Calculated properties

Within r2SCANh, Ag₅IO₆ in No. 167 (r2SCAN-optimized structure) is found to have a computed direct band gap of 1.03 eV. In experiments on Ag5IO6 (R-3c), the band gap is 1.4 eV (optical).
stibnite Sb₂S₃ in No. 62 (after r2SCAN+rVV10 structural relaxation) was studied in QSGW with the vertex, where its computed direct band gap equals 2.10 eV. Experimentally, it has a smallest direct gap of 1.72 eV (single crystal, optical absorption).
Li2ZnSnSe4 in Pc was studied in r2SCAN+rVV10, where its computed direct band gap equals 2.06 eV. When it is measured, the band gap is 1.87 eV (monoclinic).
Within r2SCAN0, BaIn₂O₄ in No. 14 (r2SCAN-optimized structure) is found to have a computed direct band gap of 3.77 eV. In the lab, BaIn2O4 (P21/c) shows a band gap of 2.8 eV (monoclinic, powder, diffuse reflectance).
Within HSE, Tl₂Hg₃Se₄ in No. 15 is found to have a computed direct band gap of 2.26 eV. Experiment gives it an optical gap of 1.57 eV (at an unstated temperature).
Within an optimally tuned hybrid with spin-orbit coupling, double perovskite Ba₂MgWO₆ in No. 225 (r2SCAN-optimized structure) is found to have a computed direct band gap of 4.96 eV.
Within r2SCANh, argyrodite (Ag₈GeS₆) is found to have a computed direct band gap of 1.54 eV. Experiment gives Ag8GeS6 (Pna21) a band gap of 1.39 eV (single crystal, photocurrent quantum yield spectra).
foordite SnNb₂O₆ was studied in r2SCAN+rVV10, corrected for spin-orbit coupling, where its computed direct band gap equals 1.97 eV.
rhombohedral Bi₂Se₃ was studied in RPBE (remark: it relaxed far from the starting structure), where its computed direct band gap equals 1.20 eV. When it is measured, the band gap is 0.22 eV (rhombohedral tetradymite, 10 K, luminescence).
Within PBE0, Cs₂AgF₄ in No. 64 is found to have a computed direct band gap of 4.11 eV.
KCN in No. 59 was studied in r2SCAN+D3, where its computed direct band gap equals 5.88 eV.
Within r2SCAN0, corundum-type Mg4Ta2O9 in P-3c1 (on the r2SCAN structure) is found to have a computed direct band gap of 7.08 eV.
Ca12Al14O33 in I-4 was studied in HSEsol, where its computed direct band gap equals 3.27 eV. In the lab, Ca12Al14O33 (I-43d) shows a band gap of 7.0 eV (stoichiometric insulating C12A7, approximate).
Within revPBE, Ba6Al4(B6O13)(B6O14)(BO3)2 in P-1 is found to have a computed direct band gap of 4.63 eV.
Na₂In₂SiS₆ in No. 9 was studied in revPBE, where its computed direct band gap equals 2.32 eV. In experiments on Na2In2SiS6 (Cc), the band gap is 3.27 eV (monoclinic).
GdPdBi in No. 216 was studied in HSE, where its computed direct band gap equals 0.40 eV. In the lab, GdPdBi (F-43m) shows a band gap of 0.07 eV (polycrystal, thermal activation of resistivity above room temperature).
BaY₂ZnO₅ in No. 62 was studied in revPBE, where its computed direct band gap equals 3.18 eV.
hexagonal La₂O₂S in No. 164 was studied in HSE, where its computed direct band gap equals 4.41 eV.
orthorhombic PdS2 in Pbca was studied in HSE, where its computed direct band gap equals 2.40 eV.
Within r²SCAN, defect chalcopyrite ZnGa₂Se₄ is found to have a computed direct band gap of 2.01 eV. When it is measured, the band gap is 2.2 eV (defect chalcopyrite, 298 K, approximate).
Within r²SCAN, K₂SiO₃ in No. 14 is found to have a computed direct band gap of 4.53 eV.
α-MnS in No. 225 (r2SCAN-optimized structure) was studied in G0W0 from r2SCAN+U, where its computed direct band gap equals 3.98 eV.
CdI2-type MgI₂ was studied in HSE, where its computed direct band gap equals 4.81 eV.
Within B3LYP, FePS3 in C2/m (on the r2SCAN+rVV10 structure) is found to have a computed direct band gap of 2.80 eV.